{"compound": "HgGaSbSe", "space_group": "R3m, no. 160", "method": "r2SCAN50", "calculated bandgap energy [eV]": 2.44}
{"compound": "TaPd2Au", "space_group": "I4/mmm, no. 139", "method": "HISS", "calculated bandgap energy [eV]": 0.00}
{"compound": "Y4SeS2", "space_group": "R-3m, no. 166", "method": "rVV10", "calculated bandgap energy [eV]": 0.00}
{"compound": "Pb2YNbO6", "space_group": "C2/m", "system": "+2.4% biaxial strain in the (001) plane, other dimensions held", "method": "TPSSh", "calculated bandgap energy [eV]": 3.06}
{"compound": "NbWRu2Rh2", "space_group": "Imm2", "system": "on the lattice of NbWRu2Co2", "method": "HSE06", "calculated bandgap energy [eV]": 0.00}
{"compound": "Nb5Ag3", "space_group": "Cmm2, no. 35", "method": "MS0", "calculated bandgap energy [eV]": 0.00}
{"compound": "cesium sodium scandium chloride double perovskite", "space_group": "Fm-3m, no. 225", "system": "biaxial ε∥ = -1%, (001) plane", "method": "DD-r2SCANH", "calculated bandgap energy [eV]": 7.66}
{"compound": "scheelite-type calcium tungstate", "method": "GW (G0W0@PBE)", "calculated bandgap energy [eV]": 6.07}
{"compound": "Cs6RbKCu4P4", "space_group": "Cm, no. 8", "method": "HSE06", "calculated bandgap energy [eV]": 1.48}
{"compound": "niobium disulfide (NbS2)", "space_group": "R-3m, no. 166", "system": "uniaxial [1-100] strain of +4.5%", "method": "LDA", "calculated bandgap energy [eV]": 0.00, "experimental value": "unstrained NbS2 (P63/mmc): band gap 0 eV (a metal, no gap)"}
{"compound": "MgHg4S5", "space_group": "P3m1, no. 156", "system": "uniaxial [1-100] strain of -3%", "method": "HSE06", "calculated bandgap energy [eV]": 0.68}
{"compound": "Sr2RuS4", "space_group": "I4/mmm", "method": "LDA", "calculated bandgap energy [eV]": 0.00}